First-principles data

F3 I1 Sn2 in Cmcm
functional: HSE06 hybrid DFT
net moment: 0.00 μB/atom

Cu1 In1 Mn1 Ni1 in F-43m
functional: r2SCAN meta-GGA
net moment: 1.06 μB/atom

Cs2 Na1 Sb1 in F-43m
functional: r2SCAN meta-GGA
net moment: 0.00 μB/atom

B6 Ir1 Mo2 in Cmcm
functional: DFT (PBE)
net moment: 0.00 μB/atom

Al1 Hf9 Ir3 Si1 in P63/mmc
functional: r2SCAN meta-GGA
net moment: 0.00 μB/atom

As2 Na1 Sn2 in R-3m
functional: rev-vdW-DF2
net moment: 0.00 μB/atom

Te2Br in I4/mmm
functional: rev-vdW-DF2
net moment: 0.00 μB/atom

Cl6 Fe1 Mn1 Ni1 in Pnn2
functional: r2SCAN meta-GGA
net moment: 0.00 μB/atom

V2O(PO4) in Fddd
functional: DFT (PBE)
net moment: 0.00 μB/atom
observed: VP0.5O2.5 (alloy, C2/c): saturation moment per atom = 0.0775 μB (2 K, magnetisation)

CrTi2S4 in C2/m
functional: r2SCAN meta-GGA
net moment: 0.00 μB/atom

Cu13 Li5 Ni2 in R-3m
functional: r2SCAN meta-GGA
net moment: 0.00 μB/atom

Cs1 Hg3 In1 Rb1 in R3m
functional: r2SCAN meta-GGA
net moment: 0.00 μB/atom

F1 Li2 Mo1 O2 in Cmc21
functional: r2SCAN+U
net moment: 0.00 μB/atom

Ag2 Li1 O4 Ta1 in C2/c
functional: DFT (PBE)
net moment: 0.00 μB/atom

Ba1 N1 Ni1 in Pnma
functional: r2SCAN+rVV10
net moment: 0.00 μB/atom

Ga2 Na4 O7 Sn1 in P21
functional: r2SCANh
net moment: 0.00 μB/atom

Li2 Mo1 O4 in Fd-3m
functional: DFT (PBE)
net moment: 0.00 μB/atom

matlockite-type PbIF
functional: r2SCAN meta-GGA
net moment: 0.00 μB/atom

Cs3 O4 V1 in I-43m
functional: r2SCAN meta-GGA
net moment: 0.00 μB/atom

schafarzikite-type MgSb2O4
functional: r2SCAN+rVV10
net moment: 0.00 μB/atom

FeAsO4 in F-43m
functional: r2SCAN+U
net moment: 0.00 μB/atom

Ba2SrI3Br3 in P-6
functional: r2SCAN+rVV10
net moment: 0.00 μB/atom

Fe1 Hf1 P1 in P-62m
functional: r2SCAN meta-GGA
net moment: 0.00 μB/atom

Eu1 Ir1 Si1 in Pnma
functional: r2SCAN meta-GGA
net moment: 0.00 μB/atom